Calculated properties

PET-OMat-S (machine-learned potential) gives Zr₆BSnSi (P6̄) a volume of 19.8 Å³ per atom.

PET-OMat-S (machine-learned potential) gives PbSi₃C₄ (P3m1) a volume of 12.3 Å³ per atom.

PBE predicts that LiPtGa2 (Fm-3m) has a volume of 14.8 Å³ per atom. Measurements on LiPtGa2 (Fm-3m) find a volume of 13.87 Å³/atom (diffraction).

PET-OMat-S (machine-learned potential) gives PtIrGe₂ (Pmc2₁) (under biaxial strain of +0.8% in the (001) plane) a volume of 16.5 Å³ per atom.

LDA predicts that B1 ZrN has a volume of 11.5 Å³ per atom. In experiments on ZrN (Fm-3m), the volume is 11.99 Å³/atom (diffraction).

GFN1-xTB (tight binding) gives GaAl₅As₆ (Pmm2) (uniaxially strained by -1% along [010]) a volume of 22.0 Å³ per atom.

PBEsol predicts that GaSc₅N₆ (P6̄m2) has a volume of 12.9 Å³ per atom.

r2SCAN+rVV10 predicts that β-TeO₃ has a volume of 11.3 Å³ per atom. In the lab, TeO3 (R-3c) shows a volume of 11.35 Å³/atom (diffraction).

PBEsol predicts that PdAuBi8 (C222) (-2.25% uniaxial strain along [010]) has a volume of 28.0 Å³ per atom.

vdW-DF-C09 predicts that rock-salt InN (Fm3̄m) has a volume of 12.9 Å³ per atom. As measured, InN (P63mc) has a volume of 15.39 Å³/atom (diffraction).

PET-OMAD-S (machine-learned potential) predicts that MgGeC₂N₄ (C2/m) has a volume of 12.0 Å³ per atom.

Stillinger-Weber (force field) predicts that Cd₃Hg₂Se₅ (I4̄m2) has a volume of 27.9 Å³ per atom.

MACE-MPA-0 (machine-learned potential) gives FeB-type TiSi (uniaxially strained by +1% along [001]) a volume of 14.8 Å³ per atom.

PBE gives Ruddlesden-Popper Ba₂PbO₄ (I4/mmm) (pressure: 5 GPa) a volume of 17.6 Å³ per atom. As measured, Ba2PbO4 (I4/mmm) at ambient pressure has a volume of 17.44 Å³/atom (diffraction).

PBEsol predicts that CuTlSe₂ (I4̄2d) has a volume of 25.1 Å³ per atom. In the lab, it shows a volume of 24.81 Å³/atom (diffraction).

PBEsol gives MgZnSi2N4 (Pc) (+1.2% uniaxial strain along [010]) a volume of 10.6 Å³ per atom.